Calculated properties

## Cs2KInF4 [Cm]
r2SCAN meta-GGA results
enthalpy of formation: -2.63 eV atom⁻¹

## monoclinic Fe$_2$Al$_9$ [#14]
r2SCAN meta-GGA results
N(E) within ~0.4 eV of E$_F$: 0.437 states/eV per atom

## CaCu3O4 [Pm-3n]
r2SCAN meta-GGA results
lattice constant a: 5.551 angstrom
calculated density: 5.723 g cm⁻³
mean NN distance: 2.018 angstrom

## V6IrCo [I4/mmm]
rMS-RPBEl results
net magnetic moment μ: 0.16 μB per atom

## rhombohedral WTe$_3$Se$_8$ [#166]
HSE06 hybrid DFT results
calculated energy gap: 0.00 eV

## RhCu3 [I4/mmm], +2.4% shear strain between [100] and [001]
r2SCAN meta-GGA results
N(E) within ~0.2 eV of E$_F$: 0.592 states/eV per atom
average Fermi velocity: 2.263 10⁵ m/s
strain energy: 2.163 meV atom⁻¹
shear stress τ: 2.338 GPa

## triclinic C$_{10}$H$_9$N$_3$ [#2]
HSE06+D3 results
remark: doubtful
conduction-band effective mass: 5.64 m0

## tetragonal Ti$_5$Se$_4$ [#87]
DFT (PBEsol) results
average volume per atom: 17.5 Å³/atom

## orthorhombic In$_2$O$_3$ [#60]
PBE0 results
calculated energy gap: 3.18 eV
experimental value: In2O3 (bixbyite, Ia-3): band gap 2.9 eV

## CdPo [F-43m]
r2SCAN meta-GGA results
average volume per atom: 38.5 Å³/atom
experimental value: volume 37.01 Å³/atom (diffraction)

## monoclinic C$_8$H$_{32}$B$_6$CrO$_2$ [#14], P = 4.5 GPa
optB88-vdW results
remark: not the ground state; doubtful: the run may have ended in a false, metastable or unconverged electronic or spin state
hole effective mass m$_h$* harmonically averaged over directions: 8.236 m0
highest spin moment of any atom: 1.792 μ_B

## cubic Ag$_{12}$In$_3$Bi [#229], -3.6% uniaxial strain parallel to [001]
r2SCAN meta-GGA results
strain energy: 0.628 meV atom⁻¹
σ (uniaxial, tension positive): -0.178 GPa

## Ta2WB6 [R-3m], -2% uniaxial strain along [11-20]
r2SCAN meta-GGA results
lattice constant a: 5.281 angstrom
lattice parameter c: 10.13 angstrom
calculated density: 12.56 g cm⁻³
mean NN distance: 1.940 angstrom
shortest bond length from W to its first coordination sphere: 2.412 angstrom
longest W bond length in the first coordination shell: 2.435 angstrom

## Y4AgAuZn2 [Pmm2]
MACE-MPA-0 (machine-learned potential) results
G$_H$: 32.14 GPa
isotropic Young's modulus in the Voigt–Reuss–Hill (VRH) scheme: 82.61 GPa
isotropic Poisson ratio (VRH): 0.285
isotropic aggregate V$_P$: 3.909 km s⁻¹
shear sound speed (polycrystalline): 2.142 km s⁻¹
Debye temperature from elastic constants: 248.4 K

## Pb4Cd2Te5Se [C2/m], -3% biaxial strain in the (001) plane
DFT (PBEsol) results
average volume per atom: 29.7 Å³/atom

## hexagonal Ru$_9$Al [#187]
DFT (PBEsol) results
calculated density: 11.65 g cm⁻³
mean NN distance: 2.618 angstrom
lattice constant a: 2.707 angstrom
lattice parameter c: 21.05 angstrom
average nearest-neighbor distance at the 12-coordinate Al site: 2.659 angstrom

## Cd5Be3S7Te [Cm]
HSE06 hybrid DFT results
calculated energy gap: 2.36 eV

## triclinic C$_{12}$H$_{36}$Cl$_{12}$O$_6$S$_6$Tc$_3$ [#2], P = 3 GPa
r2SCAN+rVV10 results
longest Cl bond length in the first coordination shell: 2.765 angstrom
volumetric strain: -14.56 %

## triclinic Cu$_2$ZnSnS$_2$Se$_2$ [#1], P1 atomic arrangement with 50% mixed pairs
DFT (PBEsol) results
enthalpy of formation: -0.42 eV atom⁻¹

## rhombohedral Ga$_2$AlB$_2$N$_5$ [#160]
HSE06 hybrid DFT results
calculated minimum direct band gap: 4.628 eV
median photon energy of the optical transitions: 10.68 eV

## AgZrNO [P4/mmm]
r2SCAN meta-GGA results
average volume per atom: 12.3 Å³/atom

## orthorhombic FePd$_5$ [#65]
EAM (force field) results
lowest Γ-point phonon frequency excluding acoustic modes (imaginary reported as negative): 117.3 1/cm

## rhombohedral Zn$_3$V$_2$O$_8$ [#166], under biaxial strain of -2% in the (0001) plane
DFT (PBEsol) results
average volume per atom: 10.7 Å³/atom

## hexagonal SrCuGe [#194]
HSE06 hybrid DFT results
calculated energy gap: 0.00 eV